DFT results

We ran PBEsol on LuNi2 Laves phase [#227] and found that its lattice constant a is 6.965 Å, its mass density is 11.50 g/cc and its mean nearest-neighbor separation is 2.604 Å. Experiment gives it a = 7.085 Å (C15 Cu2Mg type).
We ran LDA on defect chalcopyrite HgAl2Se4 [#82] and found that its average volume per atom is 24 Å^3/atom. As measured, it has a volume of 24.99 Å³/atom (diffraction).
We ran PBEsol on LuH2 [#225] (keeping the ScH2 lattice) and found that its EPC constant λ is 0.253 and its electronic mean free path ℓ at 300 K is 14.58 nm.
When A15 V3Co (keeping the V3Ir lattice) is calculated with PBEsol (remark: without LO-TO splitting), the highest-frequency Γ mode without LO–TO splitting is 332 1/cm.
When PbBe2P2 [#164] is calculated with HSEsol, the calculated energy band gap is 0.0 eV.
We ran PBE on CdO [#225] and found that its average volume per atom is 14 Å^3/atom. Measurements on it find a volume of 12.94 Å³/atom (diffraction).
When Pt is calculated with r2SCAN, the near-Fermi-level density of states (DOS, window half-width ≈ 0.2 eV) is 1.741 states/eV per atom, the average band velocity magnitude at E_F is 4.296 10⁵ m/s, the Voigt–Reuss–Hill shear modulus is 52.00 GPa, the Young's modulus (Voigt–Reuss–Hill average) is 146.7 GPa, the elastic stiffness constant C11 is 330.7 GPa and the elastic stiffness constant C12 is 244.3 GPa. When it is measured, the shear modulus is 61 GPa (fcc), the Young's modulus is 170 GPa (fcc, 293 K), the C11 is 346.7 GPa (fcc, 298 K) and the C12 is 250.7 GPa (cubic, single crystal).
We ran EAM (force field) on AuCu I (+1% equibiaxial strain in (001)) (remark: without LO-TO splitting) and found that its highest-frequency Γ mode without LO–TO splitting is 198 1/cm.
When Cd2HgSSe2 [#119] is calculated with Stillinger-Weber (force field), the bulk elastic modulus is 55 GPa.
When B3 BeS (ε_[110] = -0.5%, uniaxial) is calculated with PBEsol, the longitudinal wave velocity of the polycrystalline aggregate is 8.803 km/s, the isotropic aggregate V_S is 5.244 km/s and the θ_D^el is 715.4 K.
When CaSeO4 [I41/a] is calculated with HSE06@PBE, the calculated minimum direct energy gap is 5.505 eV.
We ran PBE on NiMo [#221] and found that its heat of formation is 0.3 eV/atom.
When ordered CuIn0.5Al0.5O2 [#166] is calculated with PET-OMat-S+D3(BJ) (machine-learned potential) (remark: without LO-TO splitting), the highest-frequency Γ mode without LO–TO splitting is 738 1/cm.
When rutile SnO2 (+1.5% equibiaxial strain in (001)) is calculated with PBEsol, the lowest optical phonon frequency at Γ (imaginary shown as negative) is 109.7 1/cm, the average lattice thermal conductivity at 300 K is 35.75 W/(m·K), the lattice thermal conductivity perpendicular to the c axis at 300 K is 28.23 W/(m·K), the κ_L,c(300 K) is 50.77 W/(m·K) and the average lattice thermal conductivity of the isotopically pure crystal at 300 K is 37.70 W/(m·K). Experimentally, unstrained SnO2 (P42/mnm) has a thermal conductivity of 0.311 W/(cm K) (ceramic, 315 K, 98 wt% SnO2, bulk density 6.5 g/cm3) and a thermal conductivity of 98 W/(m K) (along c, 300 K). Experimentally, unstrained SnO2 (rutile, P42/mnm) has a thermal conductivity of 55 W/(m K) (in the basal plane).
When MgZnO2 [P-6m2] is calculated with LDA, the calculated minimum direct energy gap is 2.098 eV. In experiments on MgZnO2 (alloy, P63mc), the band gap is 4.5 eV (film).
When CaCd2P2 [P-3m1] (on the lattice of CaZn2P2) is calculated with PBEsol, the hole eff. mass (directional harmonic avg.) is 0.203 m_0.
We ran PBE on hcp Li (ε_[0001] = -1.5%, uniaxial) (remark: doubtful: the k-mesh, or the interpolation on it, may be too coarse) and found that its total energy per atom referenced to zero strain is 0.841 meV/atom and its uniaxial stress (tension positive) is -0.507 GPa.
We ran PET-OMat-S (machine-learned potential) on cubic LaH2 (under an applied pressure of 10 GPa) and found that its average volume per atom is 13 Å^3/atom. In the lab, LaH2 (Fm-3m) at ambient pressure shows a volume of 15.00 Å³/atom (diffraction).
We ran GW (G₀W₀@PBE) on tetragonal PtS (-4.5% equibiaxial strain in (001)) and found that its calculated minimum direct energy gap is 0.850 eV. Experimentally, unstrained PtS (tetragonal, B17, P42/mmc) has an optical gap of 0.8 eV (polycrystal).
We ran PBEsol on LuHf2B6 [#166] and found that its average volume per atom is 10 Å^3/atom.
We ran PBE on fcc Zr and found that its near-Fermi-level density of states (DOS, window half-width ≈ 0.2 eV) is 1.520 states/eV per atom, its average band velocity magnitude at E_F is 4.770 10⁵ m/s, its directionally averaged bare plasma frequency is 6.536 eV and its ρ_0λ averaged over transport directions is 5.919 10⁻¹⁶ Ω m².
We ran PET-OMAD-S (machine-learned potential) on NaGe2 [P-3m1] and found that its elastic stiffness constant C44 is 10.46 GPa, its polycrystalline Poisson's ratio ν (Hill average) is 0.289, its longitudinal wave velocity of the polycrystalline aggregate is 3.618 km/s, its isotropic aggregate V_S is 1.970 km/s and its θ_D^el is 228.7 K.
We ran LDA on BaSn [#63] and found that its average volume per atom is 37 Å^3/atom. As measured, it has a volume of 38.53 Å³/atom (diffraction).
We ran PBEsol on B2 CoAl [#221] (under an applied pressure of 3 GPa) and found that its elastic stiffness constant C44 is 161.4 GPa, its polycrystalline Poisson's ratio ν (Hill average) is 0.249, its longitudinal wave velocity of the polycrystalline aggregate is 7.620 km/s, its isotropic aggregate V_S is 4.405 km/s and its θ_D^el is 653.3 K. In experiments on CoAl (Pm-3m) at ambient pressure, the Debye temperature is 630 K (calorimetric, adiabatic low-temperature calorimetry).